{"formula": "Al4C2Si", "sg": "R-3m", "case": "(11-20) surface, 7.1 Å film", "xc": "r²SCAN", "calculated smallest direct gap [eV]": 0.753}
{"formula": "Sn3ZnO4", "sg": "Pmm2", "xc": "LDA", "calculated smallest direct gap [eV]": 1.708}
{"formula": "Li4SiGeO6", "sg": "Cm", "case": "(010) facet, 4.7 Å film", "xc": "HSE06@PBE", "calculated smallest direct gap [eV]": 5.785}
{"formula": "Hf3S5Se", "sg": "R3", "xc": "PBEsol", "calculated smallest direct gap [eV]": 1.378, "measured": "Hf3S5Se (alloy, P-3m1): band gap 1.73 eV (300 K, optical absorption edge)"}
{"formula": "BSb", "sg": "F-43m", "xc": "RPBE", "calculated smallest direct gap [eV]": 2.754}
{"formula": "LiSbSe2", "sg": "P21/m", "case": "(010) surface, 8.6 Å film", "xc": "rev-vdW-DF2", "calculated smallest direct gap [eV]": 0.548}
{"formula": "In6AsP2Sb3", "sg": "P31m", "case": "(10-10) facet, 13.4 Å film", "xc": "PBE", "calculated smallest direct gap [eV]": 0.457}
{"formula": "sinoite (Si2N2O)", "case": "(010) facet, 11.0 Å film", "xc": "PBEsol", "calculated smallest direct gap [eV]": 3.325}